* In$_{4}$TeSe$_{2}$ (space group Pnnm): r2SCAN+rVV10 volume 29.4 Å³ per atom
* NdB$_{2}$C$_{2}$ (space group P4/mbm): r²SCAN volume 11.1 Å³ per atom [experiment: volume = 10.91 Å³/atom (diffraction)]
* Pt$_{3}$AsTe (space group R$\bar{3}$m): r2SCAN+D4 volume 19.5 Å³ per atom
* cubic zirconium trialuminide: r²SCAN volume 17.1 Å³ per atom [experiment: ZrAl3 (I4/mmm): volume = 17.34 Å³/atom (diffraction)]